First-principles data

r2SCAN predicts that cubic ThFe2 in Fd-3m (spins ferromagnetic) has a N(E) within ~0.2 eV of EF of 1.035 states/eV per atom, a spin polarization around the Fermi energy of -48.60 % and a maximum local spin moment of 2.284 μB.
PW91 predicts that orthorhombic TiIrO4 in Cmmm has a N(E) within ~0.2 eV of EF of 0.391 states/eV per atom, a modulus of rigidity (Hill average) of 96.03 GPa and a Hill-averaged Young's modulus of 254.8 GPa.
RPBE predicts that hcp elemental ruthenium in P6_3/mmc (-1.6% biaxial strain in the (10-10) plane) has a N(E) within ~0.2 eV of EF of 0.797 states/eV per atom and a mean carrier speed at the Fermi energy of 6.809 10⁵ m/s.
WC+SOC predicts that tetragonal YMoSi in P4/nmm (on the lattice of YMnSi) has a N(E) within ~0.2 eV of EF of 0.891 states/eV per atom.
PBEsol predicts that tetragonal TiTa in I4_1/amd has a N(E) within ~0.2 eV of EF of 1.712 states/eV per atom.
PBEsol gives Li2RuAl in F-43m a N(E) within ~0.2 eV of EF of 0.380 states/eV per atom, a mean carrier speed at the Fermi energy of 5.773 10⁵ m/s, a modulus of rigidity (Hill average) of 41.19 GPa, a Hill-averaged Young's modulus of 107.3 GPa, an elastic stiffness coefficient c11 of 116.9 GPa and an elastic stiffness coefficient c12 of 77.07 GPa.
LDA predicts that hexagonal ZrReSe4 in P-6m2 has a N(E) within ~0.2 eV of EF of 0.625 states/eV per atom.
PBE+D4 predicts that tetragonal Sr2CdAlBi4 in I-4m2 (-3% biaxial strain in the (001) plane) has a N(E) within ~0.2 eV of EF of 0.262 states/eV per atom.
PW91 gives a 2D sheet of HfSnTe4 (remark: doubtful) a N(E) within ~0.2 eV of EF of 0.322 states/eV per atom.
LDA gives IrMoO5 in Amm2 (+2.4% biaxial strain in the (001) plane) a N(E) within ~0.2 eV of EF of 0.303 states/eV per atom, a strain energy Es of 26.28 meV/atom and a ⟨σ∥⟩ (tension positive) of 12.98 GPa.
r2SCAN predicts that hexagonal AlTiGeN in P-6m2 (at 6 GPa) has a N(E) within ~0.2 eV of EF of 0.262 states/eV per atom.
PBEsol gives FeCo3PtNi3 in Pmm2 (+2.4% uniaxial strain along [010], other dimensions held) a N(E) within ~0.2 eV of EF of 1.058 states/eV per atom, a spin polarization around the Fermi energy of -68.23 %, a maximum local spin moment of 2.560 μB, a strain energy Es of 7.759 meV/atom and an axial stress under uniaxial loading (tensile positive) of 9.168 GPa.
r2SCAN+rVV10 predicts that trigonal Hf2TiSe4Te2 in P3m1 (remark: doubtful) has a N(E) within ~0.2 eV of EF of 0.162 states/eV per atom.
r2SCAN predicts that B2 MgAg in Pm-3m (+3% uniaxial strain along [110]) has a N(E) within ~0.2 eV of EF of 0.264 states/eV per atom, a mean carrier speed at the Fermi energy of 13.18 10⁵ m/s, a strain energy Es of 3.725 meV/atom and an axial stress under uniaxial loading (tensile positive) of 2.816 GPa.
PBEsol predicts that In4Sn3Pb in I-42m has a N(E) within ~0.2 eV of EF of 0.523 states/eV per atom.
LDA gives BaSrSi4 in P2/m (-0.75% biaxial strain in the (010) plane) a N(E) within ~0.2 eV of EF of 0.277 states/eV per atom, a strain energy Es of 0.947 meV/atom and a ⟨σ∥⟩ (tension positive) of -0.896 GPa.
PBEsol gives Sr2NiMoSe6 in Fm-3m a N(E) within ~0.2 eV of EF of 0.808 states/eV per atom, a spin polarization around the Fermi energy of 18.20 % and a maximum local spin moment of 0.696 μB.
PBE predicts that monoclinic Si5C4Ge in Cm (+0.5% uniaxial strain along [100]) has a N(E) within ~0.2 eV of EF of 0.098 states/eV per atom, a strain energy Es of 0.339 meV/atom and an axial stress under uniaxial loading (tensile positive) of 1.718 GPa.
Experiment gives Ni (Fm-3m) an ordered moment of 0.62 μB (for Ni, neutron scattering). RPBE gives Ni in Im-3m a N(E) within ~0.2 eV of EF of 1.653 states/eV per atom, a mean carrier speed at the Fermi energy of 2.668 10⁵ m/s, a spin polarization around the Fermi energy of -72.50 % and a maximum local spin moment of 0.630 μB.
PBE predicts that β-diplatinum silicide has a N(E) within ~0.2 eV of EF of 0.200 states/eV per atom.
rev-vdW-DF2 predicts that trigonal Ge2SbGaTe5 in P3m1 (+2.4% biaxial strain in the (0001) plane) (remark: doubtful: the k-mesh, or the interpolation on it, may be too coarse) has a N(E) within ~0.2 eV of EF of 0.233 states/eV per atom.
PBEsol predicts that orthorhombic NbWMo in Fmm2 (+3.6% biaxial strain in the (001) plane) has a N(E) within ~0.2 eV of EF of 0.511 states/eV per atom, a mean carrier speed at the Fermi energy of 7.573 10⁵ m/s, a strain energy Es of 46.66 meV/atom and a ⟨σ∥⟩ (tension positive) of 12.25 GPa.
PBE predicts that SnGe in I-4m2 (-1% biaxial strain in the (110) plane) has a N(E) within ~0.2 eV of EF of 0.451 states/eV per atom, a mean carrier speed at the Fermi energy of 12.31 10⁵ m/s, a strain energy Es of 2.022 meV/atom and a ⟨σ∥⟩ (tension positive) of -1.238 GPa.
MS2 gives orthorhombic InGaNSb in Pmc2_1 (+1% uniaxial strain along [001]) a N(E) within ~0.2 eV of EF of 0.115 states/eV per atom.
PW91 predicts that cubic SrNbO3 has a N(E) within ~0.2 eV of EF of 0.250 states/eV per atom.
rev-vdW-DF2 gives hexagonal FeNbSe4 in P-6m2 (+2.4% biaxial strain in the (0001) plane, other dimensions held) a N(E) within ~0.2 eV of EF of 0.758 states/eV per atom, a spin polarization around the Fermi energy of -19.55 %, a maximum local spin moment of 1.711 μB, a strain energy Es of 11.85 meV/atom and a ⟨σ∥⟩ (tension positive) of 3.821 GPa.
PBE gives rhombohedral B2NAs in R3m (on the lattice of B2NP) a N(E) within ~0.2 eV of EF of 0.069 states/eV per atom.
LDA predicts that a 2D sheet of indium sesquitelluride has a N(E) within ~0.2 eV of EF of 0.408 states/eV per atom.
r2SCAN gives rhombohedral elemental bismuth in R-3m (-1% biaxial strain in the (0001) plane) a N(E) within ~0.2 eV of EF of 0.083 states/eV per atom, a strain energy Es of 1.518 meV/atom and a ⟨σ∥⟩ (tension positive) of -0.655 GPa.
PBEsol predicts that a sheet of ZrTe2 (+0.5% uniaxial strain along a shortest lattice vector) has a N(E) within ~0.2 eV of EF of 0.303 states/eV per atom, a strain energy Es of 0.343 meV/atom and a σ2D (uniaxial, tensile positive) of 0.204 N/m.
PBEsol predicts that a sheet of CrTe2 (remark: not the ground state) has a N(E) within ~0.2 eV of EF of 0.632 states/eV per atom, a spin polarization around the Fermi energy of 70.86 % and a maximum local spin moment of 2.599 μB.
r2SCAN+rVV10 gives hexagonal HfTaN2 in P-6m2 a N(E) within ~0.2 eV of EF of 0.459 states/eV per atom and a mean carrier speed at the Fermi energy of 3.591 10⁵ m/s.